DFT results

Al7TiV7BO28 (P1); hybrid DFT (HSE06) (remark: the magnetic order is undecided); magnetic moment 0.11 μ_B/atom
Rb5Gd2Sc3O10 (#63); r2SCAN+rVV10; maximum on-site magnetic moment 6.84 μB; μ_0M 0.00 T; E(lowest non-FM order) − E(FM) -2 meV per magnetic atom
NiPd3 (#139); DFT (r2SCAN); maximum on-site magnetic moment 1.11 μB; μ_0M 0.40 T; abs(P(E_F)) 75 %; E(lowest non-FM order) − E(FM) 35 meV per magnetic atom
LuCuSe2 (#62); DFT (r2SCAN); ionisation energy of a hydrogen-like donor 52.3 meV; effective donor Bohr radius a_D 9.0 Å; static relative permittivity ε_r screening a point charge 15.2
CuMgBeAlS4 (#7); r2SCAN, without spin-orbit coupling, over all directions; CBM effective mass 0.36 m_e
Zr5CTe3 (#12); DFT (r2SCAN); heat of formation -0.87 eV/atom
Sr2TiGeO6 (#225), Na_{Sr} center; the study of a defect in DD-RSH-CAM (with r2SCAN's lattice and size correction); E_C − E_D (DD-RSH-CAM) 4.44 eV; defect acceptor level above the VBM (DD-RSH-CAM) 1.18 eV; min(E_T − E_V, E_C − E_T) for the deepest defect level in DD-RSH-CAM 1.18 eV
Sc2V2O7 (Fd-3m); hybrid DFT (HSE06); calculated energy band gap 2.14 eV
ThRuGaH2 (P63/mmc), (11-24) surface; DFT (r2SCAN); specific surface energy 1.23 J/m^2
HgGeSe (#11); r2SCAN+rVV10; heat of formation -0.10 eV/atom
ZnGa4As4Te (#82); DFT (r2SCAN); shear modulus of elasticity 40 GPa; elastic modulus 100 GPa
DyAlO3 (Pnma), (112) surface; DFT (r2SCAN) (remark: 4f levels left out); ionisation energy 6.68 eV
wurtzite AlSb; r2SCAN+rVV10; V/N 29.2 A^3/atom [lab value: AlSb (F-43m): volume = 28.86 Å³/atom (diffraction)]
Bi16CuZr15O56 (P1); hybrid DFT (HSE06); calculated energy band gap 0.70 eV
HfTaNb4Ge6Sb5Te (#99); DFT (r2SCAN); heat of formation -0.38 eV/atom
CsGdO2 (P63/mmc); hybrid DFT (HSE06); heat of formation -2.61 eV/atom